Crystal, Symmetry, Case, Functional, Result, measured
AgLuTe₂, "P-3m1, no. 164", "(10-10) face, 11.1 Å film", PBEsol, ionization potential 4.90 eV, -
KMgCuS2, P2/c, "neutral Cu-on-Mg antisite, 40-atom cell", HSE06, calculated widest gap near the Fermi level 2.114 eV; calculated gap between filled and empty levels 1.420 eV; net spin moment of the cell 1 μB; largest spin moment on one atom 0.430 μB, -
AlZr₃S, "Cmcm, no. 63", "neutral interstitial Al, 30-atom cell", TASK, density of states within about 0.4 eV of the Fermi level 0.500 states/eV per atom, -
SrTe, "P6₃/mmc, no. 194", "(10-10) face, 11.9 Å film", PBEsol, electron affinity 3.40 eV, SrTe (Fm-3m): electron affinity 2.4 eV (temperature dependence of conductivity and thermionic emission)